formula & space group & system & theory & remark & volume [Å3/atom] & experiment \\
\hline
Cd3Mg4O7 & Imm2 & -1% uniaxial strain along [010] & r2SCAN & - & 13.6 & - \\
Li$_2$ClBr & Amm2 & - & AM05 & - & 20.7 & - \\
InGaS2 & P-6m2 & - & LDA & - & 22.6 & - \\
D022-TiGa$_3$ & I4/mmm & +1.6% biaxial strain in the (100) plane & PET-OMat-S (machine-learned potential) & - & 16.2 & unstrained TiGa3 (I4/mmm): volume 15.67 Å³/atom (diffraction) \\
AgIn & C2/m & - & PBEsol & - & 20.1 & - \\
nickel tin phosphide (NiSn$_3$P$_4$) & I-42m & at 4 GPa & PBE & - & 22.3 & - \\
CaAgGaSb2 & P3m1 & +1% biaxial strain in the (0001) plane & MACE-MPA-0 (machine-learned potential) & - & 28.2 & - \\
GeBi$_2$Te$_4$ & R-3m & at 1.5 GPa & rev-vdW-DF2 & - & 31.3 & GeBi2Te4 (R-3m) at ambient pressure: volume 29.61 Å³/atom (diffraction) \\
strontium lead scandium oxide (SrPbSc$_4$O$_8$) & Amm2 & - & MACE-MPA-0 (machine-learned potential) & - & 13.1 & - \\
SnGeN$_2$ & I-42d & - & optB88-vdW & - & 15.2 & - \\
NbWSSe3 & P3m1 & - & r²SCAN+rVV10 & - & 20.8 & - \\
CuAu-ordered InGaSb$_2$ & - & -1.6% uniaxial strain along [100] & PET-OMat-S (machine-learned potential) & - & 33.0 & - \\
Zn5S2Se2Te & R3m & - & PBE & - & 23.4 & - \\
tantalum niobium nitride (Ta$_5$NbN$_6$) & Cm & +2% uniaxial strain along [100] & PBEsol & - & 11.3 & - \\
zirconium silicide (ZrSi) & Fm-3m & - & r2SCAN & - & 19.7 & ZrSi (Cmcm): volume 17.49 Å³/atom (diffraction) \\
indium scandium nitride (InScN$_2$) & P-4m2 & - & PBEsol & - & 14.8 & - \\
yttrium cadmium oxide (Y$_2$CdO$_4$) & I4/mmm & at 4 GPa & MACE-MPA-0 (machine-learned potential) & - & 13.8 & - \\
InB$_5$N$_6$ & P-62m & at 6 GPa & rev-vdW-DF2 & - & 9.2 & - \\
ZrO2 & P42/nmc & -2.4% biaxial strain in the (001) plane & PBEsol & - & 10.7 & unstrained ZrO2 (P42/nmc): volume 11.16 Å³/atom (diffraction) \\
cerium lanthanum cobalt silicide (CeLaCo$_2$Si$_2$) & P4mm & -1% biaxial strain in the (001) plane & PBEsol & - & 18.1 & - \\
L10 TiAl & - & at 6 GPa & EAM (force field) & - & 16.1 & - \\
hafnium oxide (HfO$_2$) & Pa-3 & - & PBE & - & 11.7 & HfO2 (P21/c): volume 11.53 Å³/atom (diffraction) \\
Ag-Pd-Cu-Sn compound Ag$_4$PdCuSn$_2$ & Pm & -0.75% biaxial strain in the (001) plane & PBEsol & - & 16.9 & - \\
tin germanide (SnGe$_2$) & Pnnm & - & PET-OMAD-S (machine-learned potential) & doubtful: it relaxed to a cell whose proportions differ from the given one's by over 8% & 23.1 & - \\
Ga$_2$AlNSb$_2$ & I-4m2 & - & RPBE & - & 23.5 & - \\
titanium oxide (TiO$_2$) & Pnma & +1.5% biaxial strain in the (001) plane & PET-OMat-S (machine-learned potential) & - & 17.2 & unstrained TiO2 (P42/mnm): volume 10.39 Å³/atom (diffraction) \\
copper iron chloride (CuFeCl$_4$) & Cmmm & - & PBEsol & - & 20.2 & - \\
PbZnSSe & Pmm2 & - & WC & - & 25.3 & - \\
Ga2PAs & Pmn21 & - & PBEsol & - & 21.3 & - \\
Li2ZnTiH8 & P-1 & at 10 GPa & PBEsol & - & 6.4 & - \\
24R-SiC & R3m & - & Vashishta (force field) & - & 10.3 & volume 10.37 Å³/atom (24-layer polytype, diffraction) \\
Ti$_2$AlC MAX phase & - & at 6 GPa & PET-OMat-S (machine-learned potential) & - & 13.4 & - \\